| Formula | Space group | System | Method | Remark | Energy of formation [eV per atom] | experiment |
|---|---|---|---|---|---|---|
| tetragonal CsCaIBr2 | P4/mmm | - | r2SCAN | - | -2.23 | - |
| trigonal ReMoS2Se2 | P3m1 | - | LDA | - | -0.61 | - |
| orthorhombic Rb3PdMnO4 | Cmcm | - | PBE+U | - | -1.57 | - |
| Heusler NbRu2Al | - | - | PBEsol | - | -0.63 | - |
| monoclinic Co2PtPdSi4 | Pm | - | PBEsol | - | -0.69 | - |
| orthorhombic PdCoB2 | Pmn21 | - | PET-OMat-S (machine-learned potential) | - | -0.15 | - |
| tetragonal In2GaP3 | I-4m2 | - | PET-OMat-S (machine-learned potential) | - | -0.27 | - |
| orthorhombic Sc3FeC4 | Immm | - | PBE | - | -0.51 | - |
| monoclinic ScLuF6 | P2/m | - | SevenNet-l3i5 (machine-learned potential) | - | -4.02 | - |
| cubic ordered Mg2Sn0.5Si0.5O4 | F-43m | - | r2SCAN | - | -2.77 | - |
| cubic Ag8S | F-43m | - | r2SCAN | - | 0.25 | - |
| orthorhombic CuAl2O2S2 | Imma | - | PBE | doubtful: it includes the strain energy of another functional's geometry | -1.41 | - |
| orthorhombic Zr5TiN6 | Pmmm | - | r2SCAN | doubtful: it includes the strain energy of another functional's geometry | -1.96 | - |
| trigonal NbSTe | P-3m1 | - | LDA | doubtful: it includes the strain energy of another functional's geometry | -0.84 | - |
| hexagonal platinum silicide | P63mc | - | r2SCAN | doubtful: it includes the strain energy of another functional's geometry | -0.41 | PtSi (Pnma): formation enthalpy = -120 kJ/mol (298.15 K) |
| orthorhombic ordered TaSi0.75Ge0.25 | Pmmm | - | PBEsol | doubtful: it includes the strain energy of another functional's geometry | -0.25 | - |
| PbZr3C2Ge2 | Cmm2 | - | PBE | - | 0.13 | - |
| B19 TiPd | Pmma | - | AM05 | - | -0.55 | - |
| trigonal Ni2CuInBi | P3m1 | - | SevenNet-0 (machine-learned potential) | - | 0.01 | - |
| trigonal ordered Hf0.25Zr0.75N | P-3m1 | P-3m1 chemical order, 25% hetero-pairs | PET-OMat-S (machine-learned potential) | - | -1.77 | - |
| trigonal PdPt2 | P-3m1 | - | r2SCAN | doubtful: it includes the strain energy of another functional's geometry | -0.01 | - |
| cubic titanium orthosilicate | F-43m | - | PBE | - | -2.92 | - |
| cubic Mg3Bi | Pm-3m | - | rSCAN | - | -0.11 | - |
| monoclinic ordered Ga0.75Al0.25As | Pc | - | PET-OMat-S+D3(BJ) (machine-learned potential) | - | -0.32 | - |